DFT results

With HSE06, we obtain for Hf2CuC (P63/mmc) a density of states within about 0.2 eV of the Fermi energy of 0.516 states/eV per atom.
With rVV10, we obtain for Se2Cl (C2/m) (remark: without LO-TO splitting) a top zone-centre optical mode of 251 1/cm.
With DD-PBE0, we obtain for GaAl₃As₃Bi (R3m) a calculated min. direct gap of 0.695 eV.
With PBEsol, we obtain for AuAl (P2₁3) (using the PdAl cell parameters) a calculated E_gap of 0.0 eV. As measured, unstrained AuAl (monoclinic B31, P21/m) has a band gap of 0 eV (metallic, no gap).
Calculations on Ca₂PF (Pmmn) ((001) plane strained biaxially by +3%) with HSE06 yield a unit-cell parameter a of 4.005 angstrom, a lattice parameter b of 4.406 angstrom, a lattice parameter c of 10.01 angstrom, a crystal density of 2.446 g/cm^3, an average nearest-neighbour interatomic distance of 2.620 angstrom and a minimum first-shell coordination distance d_min of F of 2.338 angstrom.
With r2SCAN, we obtain for LiCu₂BiS₄ (I4̄2m) ((001) plane strained biaxially by +1.5%) a unit-cell parameter a of 5.586 angstrom, a lattice parameter c of 10.83 angstrom, a crystal density of 4.632 g/cm^3, an average nearest-neighbour interatomic distance of 2.346 angstrom, a minimum first-shell coordination distance d_min of Li of 2.438 angstrom and a maximum distance from Li to its first-shell neighbors of 2.438 angstrom.
Calculations on rock-salt SrO (under uniaxial strain of +1% in the [110] direction) with r2SCAN (remark: without LO-TO splitting) yield a top zone-centre optical mode of 223 1/cm. As measured, unstrained SrO (Fm-3m) has a highest zone-centre phonon of 227 cm⁻¹ (infrared dielectric response).
With HSE06+BSE, we obtain for CsHO (Cmc2₁) an Eb (lowest direct exciton) of 0.642 eV and a 589 nm refractive index with excitonic contributions included of 1.789.
Calculations on Y₂SiS (I4₁/amd) with PBEsol (remark: without LO-TO splitting) yield a top zone-centre optical mode of 308 1/cm.
Calculations on FeCuC5N6O (I4mm) (-2.4% biaxial strain in the (001) plane) with HSE06 yield a maximum atom-resolved spin moment of 0.778 μ_B, a strain energy per atom of 13.22 meV atom⁻¹ and an average of the two in-plane principal stresses (tension taken as positive) of -4.716 GPa.
Calculations on Sr₃InO (Pm3̄m) with r2SCAN yield a density of states within about 0.2 eV of the Fermi energy of 0.844 states/eV per atom, a direction-averaged ωp of 3.108 eV and a direction-averaged resistivity scaling figure of merit (ρ0λ) of 21.61 10⁻¹⁶ Ω m².
Calculations on RhCo2Al3 (P4/mmm) with r²SCAN+rVV10 yield a calculated E_gap of 0.0 eV.
Calculations on ordered AlAs₀.₅Sb₀.₅ (P3m1) ((0001) plane strained biaxially by +0.5%) with r²SCAN+rVV10 yield a volume per atom of 26 Å³ per atom.
Calculations on YTiWIr₂ (I4̄m2) with PBEsol yield a volume per atom of 19 Å³ per atom.
Calculations on Ba2NiLi (R3m) with HSE06 (remark: without LO-TO splitting) yield a top zone-centre optical mode of 304 1/cm.
Calculations on Sr₂P₂O₇ (C2/m) ([001]–[010] shear strain: +3.38%) with r²SCAN+D4 (remark: without LO-TO splitting) yield a top zone-centre optical mode of 1109 1/cm.